First-principles data

L12 AgPt3 (Pm-3m), +0.8% biaxial strain in the (001) plane by SCAN (remark: doubtful) -> density of states within about 0.2 eV of the Fermi level 0.838 states/eV per atom
ZrSiO4 (P4/nbm) by r²SCAN -> volume 9.8 Å³ per atom [measured: ZrSiO4 (I41/amd): volume 10.91 Å³/atom (diffraction)]
Mn2LaGe2N (Cmmm) by HSE06 -> volume 17.0 Å³ per atom
Cu4InEr (F-43m), on the lattice of ErAuCu4 by PBEsol -> density of states within about 0.2 eV of the Fermi level 1.247 states/eV per atom, spin polarisation near the Fermi level -78.00 %, largest spin moment on one atom 2.596 μB